{"compound": "LaCuSi₂", "space_group": "R3̄m", "method": "AM05", "volume [A^3/atom]": 18.5}
{"compound": "Hf₃Rh₂Cu", "space_group": "P4/mmm", "method": "PET-MAD-S 1.6 (machine-learned potential)", "volume [A^3/atom]": 17.1}
{"compound": "Cu3Au-type Mg₃In", "method": "DFT (r2SCAN)", "remark": "without LO-TO splitting", "ω_max(Γ) [cm-1]": 249}
{"compound": "KMgCuS₂", "space_group": "P2/c", "system": "pressurized to 4.5 GPa", "method": "DFT-PBEsol", "frequency of the lowest Γ-point optical mode (negative values denote imaginary frequencies) [cm-1]": 24.13}
{"compound": "WCrN", "space_group": "P4/nmm", "method": "DFT (LDA)", "volume [A^3/atom]": 10.3}
{"compound": "spinel TiS₂", "system": "under +6.75% shear between [110] and [001]", "method": "DFT (r2SCAN)", "frequency of the lowest Γ-point optical mode (negative values denote imaginary frequencies) [cm-1]": -67.00}
{"compound": "SiSbH", "space_group": "P3m1", "method": "rev-vdW-DF2", "volume [A^3/atom]": 23.4}
{"compound": "Ga4GeAs2Se", "space_group": "I-42m", "method": "DFT (r2SCAN)", "remark": "without LO-TO splitting", "ω_max(Γ) [cm-1]": 290}
{"compound": "Ba₂Mg₃Ag", "space_group": "R3̄m", "method": "DFT (r2SCAN)", "volume [A^3/atom]": 31.7}
{"compound": "Cu2In2Se3S", "space_group": "C2", "system": "at 4 GPa", "lab value": "CuInS0.5Se1.5 (alloy, I-42d): band gap 1.0 eV (film, spray pyrolysis)", "method": "LAK", "calculated Eg^dir [eV]": 0.646}
{"compound": "Ba₂BiInS₅", "space_group": "Cmc2₁", "method": "hybrid DFT (HSE06)", "remark": "without LO-TO splitting", "ω_max(Γ) [cm-1]": 346}
{"compound": "Ni₇Zn", "space_group": "Fm3̄m", "method": "hybrid DFT (HSE06)", "frequency of the lowest Γ-point optical mode (negative values denote imaginary frequencies) [cm-1]": 125.8}
{"compound": "In₃Al₄As₇", "space_group": "R3m", "method": "r²SCAN+D3(BJ)-ATM", "volume [A^3/atom]": 24.9}
{"compound": "Au₂Ag₂In", "space_group": "C2/m", "method": "rMS-RPBEl", "volume [A^3/atom]": 17.9}
{"compound": "ScRh₂CuB", "space_group": "P4/mmm", "method": "DFT (r2SCAN)", "remark": "without LO-TO splitting", "ω_max(Γ) [cm-1]": 613}
{"compound": "wolframite-type ScNbO₄", "space_group": "P2/c", "lab value": "band gap 4.8 eV (monoclinic wolframite-type, powder, UV-vis diffuse reflectance)", "method": "HISS", "calculated Eg^dir [eV]": 6.129}